First-principles data

compound  symmetry  case  theory  remark  result  experiment
AlInP2  P-4m2  -  DFT (PBEsol)  -  theoretical density 3.718 g/cm3; average nearest-neighbour interatomic distance 2.420 Å; average bond length from Al to its 4 closest atoms 2.385 Å; average bond length from In to its 4 closest atoms 2.527 Å  -
δ-GaSe  P63mc  sheet, 3 layers  GLLB-SC  -  calculated min. direct gap 2.147 eV  GaSe (P63mc): band gap = 2.3 eV (film, 3 layers, 77 K, scanning tunnelling spectroscopy)
Sb₂SeTe₂  R3m, rhombohedral  Va_Te⁰ defect (3-fold site), cell size N_atoms = 35  PBE+D3(BJ)  -  average outward movement of the atoms coordinating the defect site -0.151 Å; largest host-atom relaxation distance 0.185 Å  -
Al₆P₄SbAs  Cm, monoclinic  -  DFT (PBEsol)  -  maximum zone-centre phonon frequency ω_max of the modelled cell 435.1 cm⁻¹; formation energy referenced to the Imm2 phases of Al₃P₂As and Al₃P₂Sb 5.296 meV per atom  -
CaPbTe₂  P4/mmm, tetragonal  Va_Te⁰ defect (next to 4 Ca and 2 Pb), cell size N_atoms = 32  DFT (PBE)  doubtful: the moment doesn't fit the electron count, so bands are partly filled on this k-mesh  total magnetic moment per cell 0.500 μ_B; largest local magnetic moment (spin contribution) 0.040 μ_B  -
ordered SnGeTe₀.₅S₂.₅  P2₁, monoclinic  -  PBE0  -  calculated VBM–CBM gap 2.61 eV  -
NiIn4  Ccce  -  MACE-MPA-0 (machine-learned potential)  doubtful: the cell is unstable against strain in DFT  modulus of rigidity (Hill average) 10.89 GPa; E_Hill 29.99 GPa  -
ordered CdTe₀.₂₅Se₀.₇₅  P-43m, cubic  -  BLYP+D3(BJ)+SOC  -  mean atomic volume 30.0 A^3/atom  -
Sc3AlIn2N6  C2/m  -  DFT-LDA  -  mean atomic volume 11.0 A^3/atom  -
ZrRuP  Pnma  -  DFT (PBEsol)  -  cell length a 6.394 Å; cell length b 3.853 Å; unit-cell parameter c 7.283 Å; theoretical density 8.265 g/cm3; average nearest-neighbour interatomic distance 2.502 Å; shortest interatomic distance 2.388 Å  a = 6.417, b = 3.862, c = 7.322 Å (on the paper's own axes)
SnPtS₂Se₂  P2/m, monoclinic  -  rev-vdW-DF2  -  mean atomic volume 22.5 A^3/atom  -
CuAlTe₂  R-3m, rhombohedral  -  SCAN  -  density of states within about 0.4 eV of the Fermi energy 0.363 states/eV per atom  -
ordered Sn₀.₅Si₀.₅O₂  -  thin (100)-oriented layer, ~9 Å thick, indexed on the ordered crystal's axes, outermost O replaced by S  DFT (PBE)  -  ionization energy 6.25 eV  -
SnGeSiN₄  Pm, monoclinic  Bi_Ge defect (site 2 of 2), on 1 of 4 sublattice sites  PBE+D3(BJ)  doubtful: it includes the strain energy of another functional's geometry  substitutional energy 3.08 eV  -
Pb₄C₃Ge  P-43m, cubic  -  r2SCAN meta-GGA  -  density of states within about 0.4 eV of the Fermi energy 0.190 states/eV per atom  -
ordered WTe₀.₇₅S₀.₂₅Se  Pm, monoclinic  -  DFT-LDA  doubtful: it includes the strain energy of another functional's geometry  formation energy referenced to the Pm phases of WSSe and WTeSe -1.122 meV per atom  -